Simulation summary

* Ba9Cu2O14Zn4 in C2/m: DFT-HSE06 calculated min. direct gap 3.35 eV, ρ 5.94 g/cc, formation energy with respect to competing phases 6 meV/atom
* BaFS in C2/m: DFT-HSE06 calculated min. direct gap 3.68 eV [experimental value: band gap = 2.7 eV (optical reflectance)]
* chalcopyrite As2SiZn: DFT-HSE06 calculated min. direct gap 1.77 eV [experimental value: smallest direct gap = 2.12 eV (chalcopyrite, 300 K, A transition, pseudodirect material)]
* fresnoite-type O8Rb2V3: r²SCAN+U calculated min. direct gap 1.73 eV
* O5SrV2 in Pmmn: DFT-HSE06 calculated min. direct gap 3.33 eV
* CaO6Sn2Sr in P4/mmm: DFT-HSE06 calculated min. direct gap 4.26 eV
* Ga2SiTe in I-42d: DFT-HSE06 calculated min. direct gap 1.55 eV
* O4Y2 in C2/m: DFT-PBEsol calculated min. direct gap 3.95 eV
* MgNi2O4 in I41/amd: r²SCAN+U calculated min. direct gap 0.65 eV
* ordered Cs0.75Li0.25Pb in Cmcm: DFT-HSE06 calculated min. direct gap 0.90 eV, calculated Eg (with SOC) 0.72 eV
* CaPO3F·2H2O in P-1: HSE06+D3 calculated min. direct gap 7.26 eV, ρ 2.42 g/cc, formation energy with respect to competing phases 33 meV/atom
* Bi2O5Ti in Cmc21: DFT-HSE06 calculated min. direct gap 3.88 eV